compound & symmetry & case & experiment & theory & remark & result \\
\hline
CsKH₆SnO₆ & R3 & +3% (0001) biaxial strain, out-of-plane dimension fixed & - & r2SCAN meta-GGA & - & calculated electronic band gap 4.19 eV \\
Pt₃SSe₅ & P3m1 & uniaxially strained by -1.5% along [11-20] & - & PBE+D3(BJ) & - & average Poisson strain 0.615 % \\
SnS₂ & - & two-dimensional (2D) nanosheet & - & r2SCAN meta-GGA & - & conduction band minimum below the vacuum level 5.15 eV \\
GaSe & Fm-3m & - & - & r2SCAN+rVV10 & - & density of electronic states g(E) within roughly 0.2 eV on either side of the Fermi level 0.394 states/eV per atom; ⟨vF⟩ 10.10 10⁵ m/s \\
Sr₂TiRuO₆ & P4/mmm & +2.4% (001) biaxial strain, out-of-plane dimension fixed & - & PET-OMat-S (machine-learned potential) & - & energy relative to the unstrained structure 15.94 meV/atom; mean in-plane stress σ∥ (positive = tensile) 8.148 GPa \\
Sn₅S₈Se₂ & P-3m1 & P-3m1 configuration, 20% heteroatomic pairs & - & PBE+D3(BJ) & - & formation energy per atom -0.51 eV atom⁻¹ \\
Cu₄O₂SeS & P2 & ε_biax = -2.25% in the (001) plane & - & PBE+D3(BJ)+U & - & density of electronic states g(E) within roughly 0.2 eV on either side of the Fermi level 0.394 states/eV per atom \\
Ge₅SSe₂Te₂ & P1 & Cm configuration, 40% heteroatomic pairs & - & DFT (PBEsol) & - & unit-cell parameter a 3.989 angstrom; unit-cell edge length b 4.098 angstrom; lattice parameter c 14.51 angstrom; ρ 5.749 g cm⁻³; mean nearest-neighbour distance 2.639 angstrom \\
Cu2FeSnS4 & Fmm2 & +1.5% uniaxial strain along [100] & unstrained Cu2FeSnS4 (I-42m): band gap 1.5 eV & PBE0 & - & calculated electronic band gap 1.89 eV \\
rhombohedral WS₂ & - & ε_biax = -3% in the (0001) plane & unstrained WS2 (R3m): volume 17.74 Å³/atom (diffraction) & DFT-LDA & - & volume per atom 16.2 Å³ per atom \\
In₅Sc₃N₈ & Cmm2 & +1.5% (010) biaxial strain, out-of-plane dimension fixed & - & DFT (PBEsol) & doubtful & energy relative to the unstrained structure 6.158 meV/atom \\
BaCaZr₂O₆ & P4/mmm & - & - & rigid-ion Morse (force field) & - & Hill-averaged shear modulus GH 97.54 GPa; VRH Young's modulus 248.3 GPa; second-order elastic constant C11 398.0 GPa; second-order elastic constant C12 77.35 GPa; second-order elastic constant C13 72.55 GPa; second-order elastic constant C33 400.6 GPa \\